| Compound | Symmetry | Case | Functional | Remark | Result | experiment |
|---|---|---|---|---|---|---|
| Ru$_3$Pt | Imm2, no. 44 | lattice fixed to that of Ru$_3$Ni | DFT (r2SCAN) | - | bulk modulus 470 GPa | - |
| Co$_4$N | Pm$\bar{3}$m, no. 221 | uniaxial ε_[001] = +2%, ε$_⊥$ = 0 | SevenNet-l3i5 (machine-learned potential) | - | energy relative to the unstrained cell 3.358 meV/atom; uniaxial stress, positive in tension 5.171 GPa | - |
| CsHgNO$_3$Cl$_2$ | P6$_3$/mmc, no. 194 | under biaxial strain of -0.5% in the (10$\bar{1}$0) plane | hybrid DFT (HSE06) | - | calculated smallest direct gap 4.668 eV; energy relative to the unstrained cell 0.163 meV/atom; mean in-plane stress, positive in tension -0.076 GPa | unstrained CsHgNO3Cl2 (P63/mmc): band gap 3.1 eV |
| RuNi$_2$Al$_3$ | P$\bar{3}$m1, no. 164 | under biaxial strain of +1.5% in the (11$\bar{2}$0) plane | hybrid DFT (HSE06) | - | density of states within about 0.2 eV of the Fermi level 0.342 states/eV per atom; energy relative to the unstrained cell 5.354 meV/atom; mean in-plane stress, positive in tension 4.332 GPa | - |
| Ta$_6$InBi | Pm$\bar{3}$, no. 200 | - | v2-sregTM | - | density of states within about 0.2 eV of the Fermi level 1.180 states/eV per atom | - |
| HfTiNbSn | P4mm, no. 99 | - | DFT (r2SCAN) | - | density of states within about 0.2 eV of the Fermi level 0.654 states/eV per atom; mean Fermi velocity 3.951 10⁵ m/s; shear modulus (Hill average) 53.83 GPa; Young's modulus (Hill average) 141.4 GPa; elastic constant C11 170.7 GPa; elastic constant C12 115.6 GPa | - |
| VCo2Sn | Fm-3m | - | hybrid DFT (HSE06) | - | volume 13.5 Å³ per atom | volume 13.46 Å³/atom (diffraction) |
| TiCoPtAl | F$\bar{4}$3m, no. 216 | - | r²SCAN-L | - | volume 14.0 Å³ per atom | - |
| Mn$_5$Co$_6$Ga | Cmmm, no. 65 | - | hybrid DFT (HSE06) | doubtful: the cell isn't fully relaxed | formation energy -0.09 eV per atom | - |
| Mg$_2$Sb$_2$O$_7$ | C2/m, no. 12 | - | optB88-vdW | - | calculated smallest direct gap 1.850 eV | - |
| ordered Mg$_{0.5}$Cd$_{0.5}$Se | R$\bar{3}$m, no. 166 | - | PBEsol+D3(BJ) | - | volume 20.5 Å³ per atom | - |
| Y$_2$BiTe | R$\bar{3}$m, no. 166 | - | WC | - | density of states within about 0.4 eV of the Fermi level 0.429 states/eV per atom | - |
| Al$_7$P$_2$As$_3$Bi$_2$ | R3m, no. 160 | +1.6% (0001) biaxial strain, out-of-plane dimension fixed | hybrid DFT (HSE06) | - | calculated band gap 0.35 eV | - |
| MoIrCo$_5$Al | Amm2, no. 38 | under biaxial strain of -0.5% in the (100) plane | DFT (r2SCAN) | doubtful: the average over energy may be far from the value at the Fermi level itself, and can even change the other way | density of states within about 0.2 eV of the Fermi level 1.091 states/eV per atom | - |
| K$_3$SeF | Pm$\bar{3}$m, no. 221 | - | DFT-PBEsol | - | elastic constant C44 12.09 GPa; Poisson's ratio (Hill average) 0.241; longitudinal speed of sound in a polycrystal 4.108 km/s; transverse speed of sound in a polycrystal 2.401 km/s; elastic Debye temperature 267.2 K | - |
| full-Heusler HfNi$_2$Sn | - | - | N12 | - | bulk modulus 166 GPa | - |